Computed values

[r²SCAN] SrGa2As2 [P63/mmc]: volume = 24.4 A^3/atom
[r²SCAN] LaAu5 [F-43m]: volume = 20.4 A^3/atom
[r²SCAN] BaCuAl [P213]: volume = 26.6 A^3/atom
[r²SCAN] Sr3Ir4Ge4 [I-43m]: volume = 20.8 A^3/atom
[r²SCAN] IrZrHf2N [Cmcm]: volume = 16.5 A^3/atom
[r²SCAN+rVV10] CaKSbS4 [P2_1/m]: volume = 27.3 A^3/atom
[r²SCAN] SnScCa [Pnma]: volume = 28.3 A^3/atom
[r²SCAN] TiIn3Sc3S8 [R-3m]: volume = 23.1 A^3/atom
[r²SCAN] Zn3TiHf2 [P4/mmm]: volume = 16.8 A^3/atom
[r²SCAN] Ni21Tm2B6 [Fm-3m]: volume = 10.1 A^3/atom [experiment: volume = 10.36 Å³/atom (diffraction)]
[r²SCAN+U] Cu3YSr2O6 [P4/mmm]: volume = 13.8 A^3/atom
[r²SCAN] MgZn7 [Fm-3m]: volume = 15.1 A^3/atom